* B1 BaS: r²SCAN+rVV10 isotropic shear modulus 26.6 GPa, isotropic Young's modulus 67.0 GPa, isotropic Poisson's ratio 0.261, elastic constant C11 106 GPa, elastic constant C12 17.1 GPa, elastic constant C13 17.1 GPa
* rock-salt TaC: revTPSS isotropic shear modulus 230 GPa, isotropic Young's modulus 564 GPa, isotropic Poisson's ratio 0.225, elastic constant C11 783 GPa, elastic constant C12 120 GPa, elastic constant C13 120 GPa; vs lab value: shear modulus 216 GPa (room-temperature experiment of Brown et al. 1966), Young's modulus 537 GPa (room-temperature experiment of Brown et al. 1966), Poisson's ratio 0.24 (face centered cubic), C11 550 GPa (B1, single crystal, neutron data), C12 150 GPa (B1, single crystal, neutron data)
* scheelite-type HfGeO$_4$: DFT-r2SCAN isotropic shear modulus 104 GPa, isotropic Young's modulus 272 GPa, isotropic Poisson's ratio 0.309, elastic constant C11 443 GPa, elastic constant C12 183 GPa, elastic constant C13 144 GPa
* AlB2-type MgB$_2$: DFT-HSE06 isotropic shear modulus 127 GPa, isotropic Young's modulus 298 GPa, isotropic Poisson's ratio 0.177, elastic constant C11 441 GPa, elastic constant C12 61.7 GPa, elastic constant C13 32.6 GPa; vs lab value: shear modulus 115.6 GPa (polycrystal, 295 K, resonant ultrasound spectroscopy), Young's modulus 385 GPa (single crystal, 60 mN load, inclusion grains in sintered sample, nanoindentation), Poisson's ratio 0.181 (ceramic, resonant ultrasound spectroscopy)
* CoBr2 (P-3m1): rVV10 isotropic shear modulus 12.6 GPa, isotropic Young's modulus 32.7 GPa, isotropic Poisson's ratio 0.299, elastic constant C11 66.6 GPa, elastic constant C12 27.3 GPa, elastic constant C13 12.6 GPa
* Ti$_2$AlC MAX phase (P6$_3$/mmc, #194): BLYP isotropic shear modulus 101 GPa, isotropic Young's modulus 239 GPa, isotropic Poisson's ratio 0.178, elastic constant C11 274 GPa, elastic constant C12 55.4 GPa, elastic constant C13 53.1 GPa; vs lab value: shear modulus 118.8 GPa (polycrystal, 298 K, resonant ultrasound spectroscopy), Young's modulus 277 GPa (MAX phase), Poisson's ratio 0.169 (300 K, resonant ultrasound spectroscopy)
* hcp Ho: DFT-PBEsol isotropic shear modulus 27.7 GPa, isotropic Young's modulus 68.6 GPa, isotropic Poisson's ratio 0.237, elastic constant C11 76.1 GPa, elastic constant C12 20.6 GPa, elastic constant C13 27.3 GPa; vs lab value: shear modulus 26.7 GPa (low reliability), Young's modulus 67.1 GPa (hexagonal, 298 K), Poisson's ratio 0.255 (hcp), C11 76.12 GPa (α, hcp, single crystal, 300 K, adiabatic), C12 25.6 GPa (hexagonal, single crystal, 298 K), C13 21 GPa (hexagonal, single crystal, 298 K)
* antifluorite Be$_2$B (Fm$\bar{3}$m, #225): PBE+D3 isotropic shear modulus 119 GPa, isotropic Young's modulus 285 GPa, isotropic Poisson's ratio 0.195, elastic constant C11 277 GPa, elastic constant C12 95.5 GPa, elastic constant C13 95.5 GPa; vs lab value: shear modulus 123 GPa (ceramic, ultrasonic velocity)
* O'3-NaNiO2 (C2/m): BLYP isotropic shear modulus 60.3 GPa, isotropic Young's modulus 150 GPa, isotropic Poisson's ratio 0.243, elastic constant C11 128 GPa, elastic constant C12 74.6 GPa, elastic constant C13 45.0 GPa
* cubic ZnS: DFT-PBEsol isotropic shear modulus 34.7 GPa, isotropic Young's modulus 90.8 GPa, isotropic Poisson's ratio 0.308, elastic constant C11 107 GPa, elastic constant C12 64.8 GPa, elastic constant C13 64.8 GPa; vs lab value: shear modulus 30.9 GPa (isotropic average of measured elastic constants), Young's modulus 74.5 GPa (zinc blende), Poisson's ratio 0.28 (multispectral grade), C11 107.9 GPa (cubic, single crystal, 298 K), C12 64.8 GPa (cubic (-43m), single crystal)
* gamma-Ge$_3$N$_4$: PBE+D3 isotropic shear modulus 164 GPa, isotropic Young's modulus 396 GPa, isotropic Poisson's ratio 0.206, elastic constant C11 366 GPa, elastic constant C12 154 GPa, elastic constant C13 154 GPa; vs lab value: shear modulus 141 GPa (γ, spinel, nanoindentation)
* rock-salt CsF (Fm-3m): r²SCAN+D4 isotropic shear modulus 10.8 GPa, isotropic Young's modulus 28.6 GPa, isotropic Poisson's ratio 0.321, elastic constant C11 52.9 GPa, elastic constant C12 13.4 GPa, elastic constant C13 13.4 GPa; vs lab value: shear modulus 9.61 GPa (NaCl structure, polycrystal, 298 K, Voigt-Reuss-Hill average of single-crystal constants, from single-crystal elastic constants), Young's modulus 25.41 GPa (NaCl structure, polycrystal, 298 K, Voigt-Reuss-Hill average of single-crystal constants, from single-crystal elastic constants), Poisson's ratio 0.318 (Voigt-Reuss-Hill average of Haussühl's measured elastic constants), C11 44.06 GPa (NaCl structure), C12 13.8 GPa (NaCl structure, single crystal, 298 K, adiabatic, ultrasonic)
* MgAl$_2$O$_4$ spinel (Fd$\bar{3}$m, #227): r²SCAN+D4 isotropic shear modulus 108 GPa, isotropic Young's modulus 274 GPa, isotropic Poisson's ratio 0.275, elastic constant C11 286 GPa, elastic constant C12 162 GPa, elastic constant C13 162 GPa; vs lab value: shear modulus 112 GPa (ceramic, 298 K, extrapolated to zero porosity), Young's modulus 271 GPa (spinel, ceramic), Poisson's ratio 0.26 (spinel, ceramic, Raytran spinel), C11 282 GPa (single crystal), C12 155.4 GPa (cubic, single crystal, 298 K)
* cubic CdF$_2$: optB86b-vdW isotropic shear modulus 30.1 GPa, isotropic Young's modulus 82.5 GPa, isotropic Poisson's ratio 0.369, elastic constant C11 177 GPa, elastic constant C12 68.8 GPa, elastic constant C13 68.8 GPa; vs lab value: shear modulus 32.62 GPa (fluorite, 295 K, Hill average of single-crystal constants, ultrasonic pulse), Poisson's ratio 0.36 (fluorite, 295 K, Hill average of single-crystal constants, ultrasonic pulse), C11 182.7 GPa, C12 66.2 GPa (fluorite, single crystal, 295 K)
* zircon TbVO$_4$: optB88-vdW isotropic shear modulus 50.2 GPa, isotropic Young's modulus 134 GPa, isotropic Poisson's ratio 0.337, elastic constant C11 252 GPa, elastic constant C12 48.0 GPa, elastic constant C13 84.8 GPa; vs lab value: C11 240 GPa, C12 55 GPa
* PbHfO$_3$ (Pbam, #55): r²SCAN+rVV10 isotropic shear modulus 81.3 GPa, isotropic Young's modulus 205 GPa, isotropic Poisson's ratio 0.262, elastic constant C11 217 GPa, elastic constant C12 98.1 GPa, elastic constant C13 68.6 GPa
* Nb$_4$AlC$_3$ MAX phase: rev-vdW-DF2 isotropic shear modulus 149 GPa, isotropic Young's modulus 366 GPa, isotropic Poisson's ratio 0.225, elastic constant C11 431 GPa, elastic constant C12 127 GPa, elastic constant C13 134 GPa; vs lab value: shear modulus 127 GPa, Young's modulus 306 GPa (413 MAX phase), Poisson's ratio 0.2 (413 MAX phase)
* dolomite CaMg(CO3)2 (R-3): r²SCAN0 isotropic shear modulus 50.1 GPa, isotropic Young's modulus 129 GPa, isotropic Poisson's ratio 0.291, elastic constant C11 222 GPa, elastic constant C12 74.2 GPa, elastic constant C13 64.3 GPa; vs lab value: shear modulus 45 GPa (dolomite), Young's modulus 116.6 GPa (dolomite), Poisson's ratio 0.293 (295 K, Voigt-Reuss-Hill average of measured elastic constants), C11 205 GPa (ultrasonic), C12 69 GPa (Brillouin scattering), C13 57.4 GPa (dolomite)
* rock-salt LiF: MS2 isotropic shear modulus 55.2 GPa, isotropic Young's modulus 134 GPa, isotropic Poisson's ratio 0.213, elastic constant C11 134 GPa, elastic constant C12 49.6 GPa, elastic constant C13 49.6 GPa; vs lab value: shear modulus 49.1 GPa (298 K, ultrasonic pulse superposition), Young's modulus 116 GPa (cubic, polycrystal, 293 K, isotropic average from single-crystal data), Poisson's ratio 0.226 (rock salt, 297 K, adiabatic, Hill average from single-crystal constants, resonance), C11 114 GPa (single crystal, 298 K, adiabatic), C12 46 GPa (cubic, single crystal, 298 K)
* Ag (Fm$\bar{3}$m, #225): DFT-r2SCAN isotropic shear modulus 29.3 GPa, isotropic Young's modulus 80.3 GPa, isotropic Poisson's ratio 0.370, elastic constant C11 124 GPa, elastic constant C12 92.7 GPa, elastic constant C13 92.7 GPa; vs lab value: shear modulus 28 GPa (single crystal), Young's modulus 83 GPa (fcc), Poisson's ratio 0.379 (polycrystal, drawn rod, static lateral contraction), C11 124 GPa (single crystal, 300 K), C12 93.67 GPa (single crystal, 293 K, adiabatic)
* spinel ZnGa$_2$O$_4$ (Fd$\bar{3}$m, #227): DFT-PBEsol isotropic shear modulus 81.9 GPa, isotropic Young's modulus 214 GPa, isotropic Poisson's ratio 0.309, elastic constant C11 257 GPa, elastic constant C12 152 GPa, elastic constant C13 152 GPa; vs lab value: Young's modulus 227 GPa (polycrystal)
* spinel MnFe$_2$O$_4$ (Fd$\bar{3}$m, #227): BEEF-vdW isotropic shear modulus 53.0 GPa, isotropic Young's modulus 142 GPa, isotropic Poisson's ratio 0.335, elastic constant C11 190 GPa, elastic constant C12 119 GPa, elastic constant C13 119 GPa
* V$_6$O$_{13}$ (C2/m, #12): revPBE+D3 isotropic shear modulus 65.9 GPa, isotropic Young's modulus 175 GPa, isotropic Poisson's ratio 0.328, elastic constant C11 281 GPa, elastic constant C12 164 GPa, elastic constant C13 92.6 GPa
* magnesite (MgCO$_3$): LAK isotropic shear modulus 74.0 GPa, isotropic Young's modulus 185 GPa, isotropic Poisson's ratio 0.249, elastic constant C11 277 GPa, elastic constant C12 78.9 GPa, elastic constant C13 63.9 GPa; vs lab value: shear modulus 68 GPa (magnesite, single crystal, 298 K, isotropic average), Young's modulus 169.7 GPa (magnesite), Poisson's ratio 0.247 (magnesite), C11 259 GPa (magnesite, 298 K), C12 75.6 GPa (magnesite), C13 58.8 GPa (magnesite, 298 K)